Crystal, Space group, System, Theory, Remark, Result, experimental value
CaTl3, Pm-3m, "(311) surface, 4.3 Å film", HSE06, -, DOS within ~0.2 eV of EF 0.639 states/eV per atom, -
ZrV4Mo, F-43m, "neutral Mo vacancy, 24-atom cell, from the pure elements", vdW-DF3-opt2, doubtful: it includes the strain energy of another functional's geometry, energy of formation 4.74 eV, -
ZrNi4P2, P4_2/mnm, "zirconium-site tungsten (WZr), 1 out of 4", HSE06, -, substitution energy 3.42 eV, -
CeAgPb, P6_3mc, -, HSEsol, -, DOS within ~0.4 eV of EF 0.149 states/eV per atom; spin polarization P close to the Fermi level 24.41 %; maximum site-projected spin moment 1.007 μ_B, -
Pt3Al2(10-11), P6_3/mmc, 8.8 Å thick film, r2SCAN, -, average nearest-neighbor distance ⟨dNN⟩ 2.515 Å; film thickness (nucleus to nucleus) 7.817 Å; shortest nearest-neighbor distance 2.472 Å, -
Ti4MoWP4, P4/m, -, r2SCAN-L, -, formation energy from the elements -0.88 eV atom⁻¹, -
BaNi2P2O8, R-3, -, PBEsol, -, maximum site-projected spin moment 1.577 μ_B, "ordered moment 2 μB (for Ni, 4.2 K, neutron diffraction)"
Sr2SnSb2, P4/mbm, -, PBEsol, -, softest optical mode frequency at q = 0 (negative if unstable) 30.45 1/cm, -
Te4O6ClF3, P1, -, SevenNet-0+D3(BJ) (machine-learned potential), -, bulk modulus K 20 GPa, -
diindium pentatelluride, P1, "indium-site carbon (CIn) (site 2 of 2), 1 out of 8", r2SCAN+D3(BJ), -, a-axis lattice constant 4.332 Å; lattice constant b 8.526 Å; lattice parameter c 13.61 Å; ⟨d⟩ from the doped site to its 4 NNs 2.281 Å; lattice volume change on a per-atom basis -1.510 %, -
Ca2FeRu3Si2P2, C2, -, PBEsol, -, formation energy from the elements -0.84 eV atom⁻¹, -
ScTaC2, Pmmn, -, PBEsol, -, bulk modulus K 248 GPa, -
CuSbSnS4, Imma, -, PBEsol, -, a-axis lattice constant 7.428 Å; lattice constant b 7.635 Å; lattice parameter c 10.51 Å, -
TaRhP, Pnma, -, HSE06, -, DOS within ~0.4 eV of EF 0.408 states/eV per atom, -
CoPdZn6, P4/mmm, "Pt substituting for Pd, 1 in 4", r2SCAN+rVV10, -, DOS within ~0.4 eV of EF 0.340 states/eV per atom; spin polarization P close to the Fermi level -20.50 %; net spin magnetic moment per cell 5.786 μ_B; maximum site-projected spin moment 1.502 μ_B, -
CdHg7Te8, Cm, "Se substituting for Te (site 3 of 8), 1 in 24", MACE-MPA-0+D3(BJ) (machine-learned potential), -, substitution energy -0.16 eV, -
CaAl2Si2, P6_3/mmc, "silicon-site arsenic (AsSi), 1 out of 12", PBEsol, -, DOS within ~0.4 eV of EF 0.203 states/eV per atom, -
Mg3CdZnS3Se2, Cm, -, PBEsol, -, cell volume per atom 23.6 Å3/atom, -
ScTiPd2, P4/mmm, -, r2SCAN, -, DOS within ~0.4 eV of EF 1.040 states/eV per atom, -
BaAg4As2, P42/mnm, -, PBEsol, without LO-TO splitting, top zone-centre optical mode 171 1/cm, -
Mg3ScNi4(110), P4/mmm, 8.7 Å thick film, HSE06, -, calculated Eg 0.00 eV, -
AuGaSe2, Pna2_1, -, PBEsol, -, formation energy from the elements -0.30 eV atom⁻¹, -
SrCo2Ga2, P4/nmm, -, MACE-MPA-0 (machine-learned potential), without LO-TO splitting, top zone-centre optical mode 225 1/cm, -
Ir7Rh2(11-20), P-31m, 9.4 Å thick film, TM, doubtful: it includes the strain energy of another functional's geometry, E_surf 3.39 J m⁻², -